{"compound": "Hf1 N4 Ti2 Zr1", "space_group": "P4mm", "method": "PBEsol", "ρ_calc [g/cc]": 8.263, "mean NN distance [Å]": 2.105, "unit-cell edge length a [Å]": 3.114, "c [Å]": 8.738, "average distance from the Hf site to its 6 nearest neighbors [Å]": 2.210}
{"compound": "zincblende zinc selenide", "space_group": "F-43m", "method": "MACE-MPA-0+D3(BJ) (machine-learned potential)", "average volume per atom [Å³/atom]": 22.8, "experiment": "volume 22.55 Å³/atom (diffraction)"}
{"compound": "rock-salt RbBr", "space_group": "Fm-3m", "method": "PBE", "remark": "without LO-TO splitting", "ω_max(Γ) [1/cm]": 76, "experiment": "RbBr (Fm-3m): highest zone-centre phonon 88 cm⁻¹ (film, far-infrared transmission)"}
{"compound": "lanthanum aluminum germanide", "space_group": "I4₁md", "system": "+3.6% biaxial strain in the (001) plane", "method": "r2SCAN", "average volume per atom [Å³/atom]": 24.8, "experiment": "unstrained LaAlGe (I41md): volume 23.23 Å³/atom (diffraction)"}
{"compound": "copper aluminum ditelluride", "space_group": "R-3m", "method": "PBEsol", "C11 [GPa]": 64.77, "C12 [GPa]": 23.02, "C33 [GPa]": 190.8, "C44 [GPa]": 1.30, "arithmetic mean of the Voigt and Reuss shear moduli [GPa]": 10.81, "isotropic Young's modulus in the Voigt–Reuss–Hill (VRH) scheme [GPa]": 30.15}
{"compound": "rhombohedral yttrium oxyfluoride", "space_group": "R-3m", "method": "LDA", "calculated energy band gap [eV]": 4.88, "experiment": "band gap 7.2 eV (powder)"}
{"compound": "anti-NiAs-type niobium nitride", "system": "-1% biaxial strain in the (0001) plane", "method": "r2SCAN", "basal-plane ρλ [10⁻¹⁶ Ω m²]": 30.28, "out-of-plane (c-axis) ρλ product [10⁻¹⁶ Ω m²]": 21.53, "ΔE vs. the undeformed cell [meV/atom]": 5.118, "mean biaxial stress (tension positive) [GPa]": -7.903}
{"compound": "rocksalt zirconium nitride", "space_group": "Fm-3m", "method": "PBEsol", "ν_H": 0.254, "polycrystalline longitudinal elastic wave velocity v_l [km s⁻¹]": 8.075, "isotropic aggregate V_S [km s⁻¹]": 4.638, "Debye characteristic temperature from elastic data [K]": 673.4, "experiment": "Poisson's ratio 0.22 (sound velocity), Debye temperature 515 K (calorimetric)"}
{"compound": "B2 TiRu", "method": "PBEsol", "remark": "doubtful", "average v_F [10⁵ m/s]": 6.644}
{"compound": "C1 N2 Nb1 Ti2", "space_group": "I4mm", "method": "r2SCAN", "out-of-plane (c-axis) ρλ product [10⁻¹⁶ Ω m²]": 21.29}
{"compound": "La1 Nb1 S4", "space_group": "C2/c", "method": "r2SCAN", "directionally averaged hole effective mass (harmonic mean) [m_0]": 0.501}
{"compound": "cesium auride", "space_group": "Pm-3m", "system": "-1% biaxial strain in the (001) plane", "method": "PET-OMat-S (machine-learned potential)", "ΔE vs. the undeformed cell [meV/atom]": 0.571, "mean biaxial stress (tension positive) [GPa]": -0.224}
{"compound": "TiRuPtSi2", "space_group": "I-4m2", "method": "PET-OMat-S (machine-learned potential)", "lowest zone-center optical phonon frequency (negative if imaginary) [1/cm]": 68.45}
{"compound": "hcp Cd", "space_group": "P63/mmc", "system": "at 2 GPa", "method": "PBE+D4", "average volume per atom [Å³/atom]": 20.6, "experiment": "Cd (P63/mmc) at ambient pressure: volume 21.59 Å³/atom (diffraction)"}
{"compound": "φ-AgIn2", "space_group": "I4/mcm", "system": "-0.5% biaxial strain in the (001) plane", "method": "PET-MAD-S 1.6 (machine-learned potential)", "ΔE vs. the undeformed cell [meV/atom]": 0.270, "mean biaxial stress (tension positive) [GPa]": -0.376}
{"compound": "NaCl-type lanthanum monosulfide", "system": "+3% biaxial strain in the (001) plane", "method": "PBEsol", "intrinsic resistivity at 300 K [micro-ohm cm]": 17.2, "experiment": "unstrained LaS (Fm-3m): resistivity 25 μΩ cm (295 K)"}
{"compound": "Hf1 Pt1 Si1", "space_group": "Pnma", "method": "PET-OMAD-S (machine-learned potential)", "remark": "without LO-TO splitting", "ω_max(Γ) [1/cm]": 381}
{"compound": "calcium fluoride", "space_group": "Fm-3m", "system": "+2% biaxial strain in the (111) plane, other dimensions held", "method": "GLLB-SC", "calculated E_g^dir [eV]": 13.04, "experiment": "unstrained CaF2 (Fm-3m): smallest direct gap 12.1 eV (far-UV reflectance)"}
{"compound": "strontium carbide-I", "system": "-2% uniaxial strain along [110]", "method": "PBE", "ΔE vs. the undeformed cell [meV/atom]": 2.368, "tension-positive uniaxial stress [GPa]": -1.899}
{"compound": "Ni1 Ru1", "space_group": "P-3m1", "method": "PBEsol", "average volume per atom [Å³/atom]": 12.1}
{"compound": "Pd1 Si1 Ti1", "space_group": "F-43m", "method": "PBEsol", "ρ_calc [g/cc]": 6.175, "mean NN distance [Å]": 2.516, "unit-cell edge length a [Å]": 5.810, "average distance from the Ti site to its 4 nearest neighbors [Å]": 2.516}
{"compound": "cuprite (cuprous oxide)", "system": "-1.5% biaxial strain in the (001) plane", "method": "PET-OMAD-S+D3(BJ) (machine-learned potential)", "average volume per atom [Å³/atom]": 12.2, "experiment": "unstrained Cu2O (Pn-3m): volume 12.97 Å³/atom (diffraction)"}
{"compound": "Ru2 Ta3 Ti1", "space_group": "P4/mmm", "method": "r2SCAN", "remark": "without LO-TO splitting", "ω_max(Γ) [1/cm]": 284}
{"compound": "ZnO", "space_group": "F-43m", "system": "+0.75% biaxial strain in the (001) plane", "method": "PBEsol", "ΔE vs. the undeformed cell [meV/atom]": 0.353, "mean biaxial stress (tension positive) [GPa]": 0.711}